compound & space group & system & lab value & method & atomic volume [A^3/atom] \\
\hline
trigonal HfSnS$_{2}$Se$_{2}$ & P3m1, trigonal & - & - & LDA & 22.7 \\
3R-MoSe$_{2}$ & - & - & - & PBE+D3(BJ) & 19.7 \\
MoP & P-6m2 & +2% biaxial strain in the (0001) plane & unstrained MoP (P-6m2): volume 14.35 Å³/atom (diffraction) & PBEsol & 14.5 \\
RuNiGe2 & P21 & at 8 GPa & - & PBE & 13.2 \\
T1-Mo$_{5}$Si$_{3}$ & - & - & volume 14.17 Å³/atom (diffraction) & MACE-MPA-0 (machine-learned potential) & 14.3 \\
orthorhombic LiTi$_{3}$O$_{4}$ & Cmmm, orthorhombic & at 5 GPa & - & PBE & 9.0 \\
chalcopyrite MgSnAs$_{2}$ & - & - & - & vdW-DF & 30.3 \\
Sc2InAl2N5 & R-3m & +2% uniaxial strain along [0001] & - & MACE-MPA-0 (machine-learned potential) & 10.8 \\